Calculated properties

Compound	Symmetry	Theory	Remark	Result	expt.
In4PAsSb2	Pmm2	PBEsol	-	lowest Γ-point phonon frequency excluding acoustic modes (imaginary reported as negative) 33.18 1/cm	-
LiBTiO4	I-4	PBEsol	-	compression modulus 70 GPa	-
Cu2ZnPbS4	I-4	PBEsol	-	mean atomic volume 20 Å3/atom	-
LiTiRhGe	F-43m	HSE06	doubtful	electron effective mass m* 0.82 mₑ	-
Al8P4As3Sb	P3m1	PET-MAD-S 1.6+D3(BJ) (machine-learned potential)	-	mean atomic volume 22 Å3/atom	-
1T-HfS2	P-3m1	B3PW91	-	computed band gap 2.4 eV	band gap = 1.7 eV
AlGa4N5	I4/m	r²SCAN	-	hole effective mass mh* harmonically averaged over directions 0.580 mₑ	-
ZrTa2PdZn2	I4mm	AM05	-	density of electronic states g(E) within roughly 0.4 eV on either side of the Fermi level 0.851 states/eV per atom	-